Task: estimate the DFT (PBE) result for a (001) film of Co (about 14 Å thick).
Answer: work function 4.63 eV

Experimentally, TiS2 (P-3m1) has a volume of 18.96 Å³/atom (diffraction).
Task: estimate the PBE+D3(BJ) result for TiS<sub>2</sub> (space group P-3m1, trigonal).
Answer: atomic volume 17.9 Å3/atom

Q: What does DFT (r2SCAN) give for Sn<sub>3</sub>PbSe<sub>4</sub> (space group Pm-3m, cubic) (remark: doubtful: it includes the strain energy of another functional's geometry)?
A: The enthalpy of mixing ΔH<sub>mix</sub> from the Fm-3m end members PbSe and SnSe is 6.899 meV/atom.

Task: estimate the DFT (PBE) result for h-TiAl<sub>2</sub>(100) surface (9.8 Å thick layer).
Answer: surface energy 1.74 J/m²